formula	space group	case	theory	remark	magnetic moment per atom [μB/atom]	experimental value
HfZr2VSe8	Amm2	-	PBEsol	-	0.08	-
VSi5C6	No. 156	ferromagnetic order	LDA	-	0.00	-
CaCu5-type LaCo5	-	-	AM05	-	1.12	saturation moment per atom = 1.18 μB (CaCu5 type, 4.2 K)
Sc2RuBiO6	No. 146	-	PBE	-	0.10	-
Pr2TiAlO6	R-3	+1% uniaxial strain along [0001]	PBE	-	0.50	-
PtFe	Pm-3m	-	BLYP	not the ground state	1.74	PtFe (L1_0, P4/mmm): saturation moment per atom = 1.7 μB (approximate value, magnetometry)
HfMn3Fe3SiGe5	No. 3	biaxially strained by +0.8% in the (100) plane	r2SCAN	-	1.00	-
ScMnCo	No. 74	applied [010]–[001] shear of +3.38%	PBE	not the ground state	0.40	-
Ru3Ga	No. 225	-	r2SCAN	-	0.61	-
VSnSe4	No. 156	fixed VSnS4 cell	PBE+D3(BJ)	-	0.17	-
MnFe2Co2Ni7	No. 38	-	PBE	-	1.35	-
V2S5	No. 65	-	LDA	-	0.10	-
Nd2ZnTiO6	P4/mmm	at 10 GPa	PBEsol	-	0.63	-
FeCoMn	No. 156	-	LDA	-	0.00	-
MnFe2CoNi8	No. 25	+1.6% equibiaxial strain in (010), other strain components zero	PBE	-	1.31	-
MnFePd6	No. 123	biaxially strained by +0.75% in the (001) plane	RPBE	-	1.09	-
CdCo2SiO5	P4/nmm	-	PBE+U	-	0.00	-
CrBO3	R-3c	-	PBE	-	0.60	-
LiCrPBr	No. 156	biaxially strained by +3% in the (0001) plane	HSE06	-	0.75	-
EuCd2Sb2	No. 164	at 6 GPa	PBE	-	1.40	EuCd2Sb2 (trigonal, P-3m1) at ambient pressure: saturation moment per atom = 1.4 μB (single crystal, in a saturating field, 2 K, isothermal magnetisation)
MnZnS2	No. 8	biaxially strained by -1% in the (010) plane	HSE06	-	0.00	-
PdNiV	No. 129	-	PBE	-	0.30	-
FeAs	No. 194	-	vdW-DF2	-	1.23	-
CuFe	No. 187	fixed NiFe cell	SCAN	-	1.37	unstrained CuFe (alloy, Fm-3m): saturation moment per atom = 1.162 μB (0 K, saturation magnetization)